DFT results

Crystal, Space group, System, Method, Remark, Result, expt.
Ru2AlKO6, "Imm2, #44", -0.5% biaxial strain in the (001) plane, MACE-MPA-0 (machine-learned potential), -, atomic volume 11.1 Å^3/atom, -
beta-Si3N4, P63/m, -, DFT-PBEsol, -, hole effective mass mh* harmonically averaged over directions 0.980 m_e, -
lanthanum tantalate, "P-4m2, #115", -, DFT-PBEsol, -, atomic volume 12.3 Å^3/atom, LaTaO4 (Cmc21): volume = 13.63 Å³/atom (diffraction)
ordered SnS1.5Se0.5, "P3m1, #156", +1.5% shear strain between [11-20] and [1-100], HSE06@PBE, -, theoretical energy gap 1.13 eV, -
Pb2NiWO6, Fm-3m, -2% uniaxial strain along [001], DFT-PBEsol, -, magnetic moment per atom 0.20 μB/atom, -
CdBe3O4, "I-42m, #121", -, PET-OMat-S (machine-learned potential), -, atomic volume 9.0 Å^3/atom, -
ordered Hf0.5Zr0.25Ti0.25S2, "P-42m, #111", at 10 GPa, DFT-PBE, doubtful, electron band mass 0.24 m_e, -
ZnBi2SnO6, R3, +1% uniaxial strain along [11-20], DFT-PBEsol, -, strain energy 0.292 meV/atom; axial stress under uniaxial loading (tensile positive) 0.796 GPa, -
ordered Sn0.25Si0.75, "P-3m1, #164", -, RPBE, without LO-TO splitting, maximum zone-center phonon frequency (no LO-TO splitting) 464 cm⁻¹, -
cubic double perovskite MoCrSr2O6, -, -, LAK, doubtful, electronic DOS in a window of about ±0.2 eV centered on the Fermi energy 0.237 states/eV per atom; spin polarisation near the Fermi level -100 %; highest spin magnetic moment among all atomic sites 2.619 μB, -
GeSc2Se2Te2, "R3m, #160", -, rVV10, -, theoretical energy gap 0.00 eV, -
ordered Hf0.5Ti0.5Ge0.5Si0.5O4, "I-4m2, #119", at 20 GPa, DFT-PBEsol, -, unit-cell parameter a 6.268 Å; c-axis length 6.067 Å; mass density 6.340 g/cm³; average nearest-neighbour interatomic distance 1.736 Å; minimum first-shell coordination distance d_min of Ti 1.747 Å; longest Ti–X distance (X = first-shell neighbor) 1.747 Å, -
Hf4ZrW3C8, Cm, +2.4% biaxial strain in the (001) plane, DFT-PBEsol, -, longest W–X distance (X = first-shell neighbor) 2.353 Å; out-of-plane strain normal to (001) -1.511 %, -
Al4Sb3N, P-43m, -, DFT-r2SCAN, -, mass density 4.384 g/cm³; average nearest-neighbour interatomic distance 2.251 Å; unit-cell parameter a 5.693 Å; first-shell ⟨d⟩ at the Al site 2.010 Å, -
tantalum pentoxide, "Cmmm, #65", -, GW (G0W0@PBE), -, theoretical energy gap 3.40 eV, Ta2O5 (phase not stated): band gap = 4.2 eV (300 K)
GaSi2VO8, "I-4m2, #119", -, mBJ, -, hole effective mass mh* harmonically averaged over directions 2.096 m_e, -
BC8 silicon, -, -, DFT-PBEsol, -, Voigt–Reuss–Hill shear modulus 60.66 GPa; E_VRH 148.6 GPa; relative energy vs. the Cmcm polymorph 26.02 meV/atom; Voigt-Reuss-Hill Poisson ratio ν_VRH 0.225; Vickers hardness (empirical model) 9.159 GPa; longitudinal wave velocity of the polycrystalline aggregate 8.126 km s⁻¹, "Si (Fd-3m): Young's modulus = 179 GPa (single crystal, 298 K, whisker), Poisson's ratio = 0.279, microindentation hardness = 1150 kgf/mm², longitudinal speed of sound = 9.04 km/s; Si (phase not stated): shear modulus = 66.5 GPa (isotropic average)"
In2BSb3, Imm2, -, PET-OMat-S (machine-learned potential), without LO-TO splitting, maximum zone-center phonon frequency (no LO-TO splitting) 511 cm⁻¹, -
Ga2Al2P3Sb, Pm, -, DFT-r2SCAN, without LO-TO splitting, maximum zone-center phonon frequency (no LO-TO splitting) 438 cm⁻¹, -
ordered K0.8Na0.2Cl, "R-3m, #166", +2.4% biaxial strain in the (0001) plane, MACE-MPA-0 (machine-learned potential), -, atomic volume 31.5 Å^3/atom, -
alpha-sodium hydroxide, -, -, DFT-PBEsol, -, formation energy -1.37 eV/atom, "formation enthalpy = -426.6 kJ/mol (α, 298 K)"
AgNb, "R-3m, #166", -, PET-OMAD-S (machine-learned potential), -, formation energy 0.25 eV/atom, -
Au2CaO4, "I41/a, #88", -, DFT-r2SCAN, doubtful, formation energy -1.27 eV/atom, -
SnAl2SrO6, "I-42m, #121", -, DFT-r2SCAN, -, electron band mass 0.37 m_e, -